Computed values

rock salt gallium(II) telluride (Fm-3m)
functional: DFT-r2SCAN
V/N: 25.1 Å³/atom
expt.: GaTe (C2/m): volume 29.94 Å³/atom (diffraction)

monoclinic aluminium niobate, -1.5% uniaxial strain along [010]
functional: SevenNet-l3i5 (machine-learned potential)
energy relative to the unstrained structure: 2.019 meV atom⁻¹
uniaxial stress (tension positive): -3.524 GPa

InAlN₂ (P3m1), -1% biaxial strain in the (11-20) plane
functional: PBEsol on HSE06 bands with spin–orbit coupling
300 K electron mobility averaged over x, y and z: 919.5 cm²/Vs
average electron mobility in the strained plane at 300 K: 908.3 cm²/Vs
electron mobility μ⊥ (perpendicular to the strained plane, T = 300 K): 941.8 cm²/Vs
300 K hole mobility μp, avg. over crystal directions: 53.84 cm²/Vs
mean in-plane hole mobility at 300 K (plane of strain): 61.41 cm²/Vs
mobility of holes along the normal to the strained plane at T = 300 K: 38.71 cm²/Vs

TiAgAl (P6₃/mmc)
functional: HISS
calculated band gap: 0.00 eV